DFT results

r2SCAN+rVV10 predicts that ThSiI (space group P-3m1) has an energy of formation of -1.08 eV per atom.

GGA-PBE gives CsRhSn2S6 (space group P-31m) a net moment of 0.00 μB per atom.

AFQMC on cohesion (with the RPA's size correction) gives Sr2CuAlO4 (space group P4/mmm) a cohesive energy by AFQMC of 5.34 eV per atom and a share of the cohesive energy that comes from correlation of 37 %.

r2SCAN+U+rVV10 predicts that VMoCl6 (space group R-3) has a density of 3.44 g/cm³ and an energy above competing phases of 66 meV/atom.

r2SCAN meta-GGA gives AcPaO4 (space group I4_1/amd) a net moment of 0.00 μB per atom.

r2SCAN meta-GGA predicts that TaCrGe (space group P4/nmm) has an energy of formation of -0.21 eV per atom.

r2SCAN+rVV10 predicts that GdTh2OsSb2 (space group P6_3/mmc) has a density of 10.11 g/cm³, an energy above competing phases of 201 meV/atom, a cohesive energy of 5.92 eV/atom and a states at Fermi level of 0.48 per eV per atom.

r2SCAN+U+rVV10 gives LiFeSiO4 (space group Pc) an energy of formation of -2.39 eV per atom.

r2SCAN+rVV10 predicts that NiSb2 (space group Pa-3) has a density of 8.24 g/cm³, an energy above competing phases of 37 meV/atom, a cohesive energy of 3.67 eV/atom and a states at Fermi level of 0.28 per eV per atom. Measurements on NiSb2 (marcasite, Pnnm) find a density of 8.01 g/cm³ (from X-ray cell).

r2SCAN+rVV10 gives BiScO2Br2 (space group P4mm) an energy of formation of -2.13 eV per atom.

r2SCAN meta-GGA gives Sc2MnH6 (space group Fm-3m) an energy of formation of -0.53 eV per atom.

r2SCAN meta-GGA predicts that Cs2Cu4ClF11 (space group P2/c) has a net moment of 0.00 μB per atom.

r2SCAN+U predicts that Rb2CuScF6 (space group I4/mmm) (treated as non-magnetic) has a volume of 15.4 Å³ per atom.

r2SCAN meta-GGA predicts that FeCr(BO3)2 (space group R-3) has a largest atomic moment of 3.96 μB, a magnetisation of 0.27 T and a lead of parallel spins over the best other order of -92 meV per magnetic atom.

r2SCAN meta-GGA predicts that Fe3CoP8 (space group P2/m) has a density of 5.19 g/cm³, an energy above competing phases of 19 meV/atom, a cohesive energy of 4.26 eV/atom and a states at Fermi level of 0.19 per eV per atom.

r2SCAN meta-GGA gives Ba2Mn3CoAs4 (space group C2/m) an energy of formation of -0.86 eV per atom.

r2SCAN meta-GGA gives GdPt2Si2 (space group P4/nmm) a net moment of 0.00 μB per atom.

HSEsol predicts that NaAlSe2 (space group I4/mcm) has a computed least direct gap of 3.58 eV, a density of 3.87 g/cm³ and an energy above competing phases of 8 meV/atom.

r2SCAN+D4 gives NbBr2Cl2 (space group Immm) a net moment of 0.00 μB per atom.

r2SCAN meta-GGA gives Li2BaRh4Ge2 (space group P4/mmm) a computed band gap of 0.00 eV.

r2SCAN meta-GGA gives Co2NiBe2 (space group I4/mmm) a bulk modulus of 184 GPa.

r2SCAN+rVV10 predicts that Na2BeF4 (space group R3) has a volume of 17.1 Å³ per atom. Experiment gives Na2BeF4 (P21/c) a volume of 12.51 Å³/atom (diffraction).

r2SCAN meta-GGA gives RbCrCl3 (space group C2/m) a density of 3.03 g/cm³, an energy above competing phases of 10 meV/atom and a cohesive energy of 3.41 eV/atom.

r2SCAN+rVV10 gives Tl2HgGeTe4 (space group I-42m) a shear modulus of 12.9 GPa and a Young's modulus of 33.5 GPa.